DFT results

Experimentally, TlPbI3 (Cmcm) at ambient pressure has a volume of 40.81 Å³/atom (diffraction).
Task: estimate the LDA result for thallium lead triiodide [Pm$\bar{3}$m] (at a pressure of 2 GPa).
Answer: volume per atom 41.2 Å^3/atom

Task: estimate the PBE+D3(BJ) result for cubic strontium difluoride ((110)-plane biaxial strain: -0.8%).
Answer: strain energy 0.829 meV atom⁻¹ and mean in-plane stress σ$_{∥}$ (positive = tensile) -1.024 GPa

Task: estimate the WC result for Rb2HgBiF6 [Fm-3m] (remark: doubtful: it includes the strain energy of another functional's geometry).
Answer: formation energy from the elements -2.16 eV/atom

Q: What does r²SCAN give for Fe$_{2}$BiLaO$_{6}$ [R3] ((0001)-layered antiferromagnetic order)?
A: The maximum site-projected spin moment is 3.786 μB and the energy relative to the ferromagnetically initialized state is -308.2 meV per Fe atom.

Q: What does vdW-DF-C09 give for Mo$_{2}$W$_{2}$ZrHf [Imm2]?
A: The K$_{0}$ is 223 GPa.

Q: What does GGA-PBEsol give for MoReS2Te2 [Imm2] (+2% biaxial strain in the (010) plane)?
A: The calculated bandgap is 0.00 eV.

Task: estimate the GGA-PBEsol result for Ga$_{5}$InP$_{3}$As$_{3}$ [Pm].
Answer: electron effective mass m* 0.06 mₑ

Task: estimate the RPBE result for a two-dimensional (2D) nanosheet of TaWTe$_{4}$ (-0.75% in-plane biaxial strain).
Answer: DOS within ~0.2 eV of E$_{F}$ 0.263 states/eV per atom

Task: estimate the MACE-MPA-0 (machine-learned potential) result for HfSi5N8 [Pm].
Answer: lowest zone-center optical phonon frequency (negative if imaginary) 74.33 1/cm

Q: What does PBE+D3(BJ) give for SnTaHfS$_{6}$ [P3m1] (at a pressure of 3 GPa)?
A: The lattice constant a is 3.491 angstrom, the c-axis lattice parameter is 16.62 angstrom, the crystallographic density D$_{x}$ is 6.346 g/cc, the mean nearest-neighbour (NN) spacing is 2.508 angstrom, the d$_{min}$(Hf–first shell) is 2.507 angstrom and the maximum distance from Hf to its first-shell neighbors is 2.509 angstrom.

Task: estimate the PET-OMat-S (machine-learned potential) result for zinc-blende aluminum monophosphide [F$\bar{4}$3m] ((110)-plane biaxial strain: -2%).
Answer: lowest zone-center optical phonon frequency (negative if imaginary) 436.7 1/cm

In the lab, LaPd5 (P6/mmm) shows a volume of 17.97 Å³/atom (diffraction).
Task: estimate the LAK result for LaPd5 [P6/mmm].
Answer: volume per atom 20.0 Å^3/atom

Q: What does GFN1-xTB (tight binding) give for GeSi$_{4}$C$_{5}$ [I$\bar{4}$]?
A: The K$_{0}$ is 196 GPa.

Q: What does r²SCAN+rVV10 give for Al$_{3}$In$_{3}$N$_{5}$P [P3m1] ((0001)-plane biaxial strain: +1.5%)?
A: The strain energy is 5.062 meV atom⁻¹ and the mean in-plane stress σ$_{∥}$ (positive = tensile) is 3.846 GPa.

Task: estimate the PBE0@PBE result for Zn$_{2}$CdMgO$_{4}$ [Pm].
Answer: calculated E$_{g}$ (direct) 3.054 eV

In experiments on LiTaO3 (R3c), the electronic permittivity is 4.75 (single crystal, at 500 nm, along c, square of index near 500 nm, not long-wavelength limit), the refractive index is 2.176 (single crystal, n0) and the size of the birefringence is 0.002 (stoichiometric, negative sign).
Task: estimate the GGA-PBE result for ferroelectric LiTaO3 [R3c].
Answer: orientationally averaged electronic relative permittivity ε$_{r}$,∞ 5.003, static refractive index n(0) averaged over directions 2.237 and double refraction (n$_{e}$ − n$_{o}$) 0.030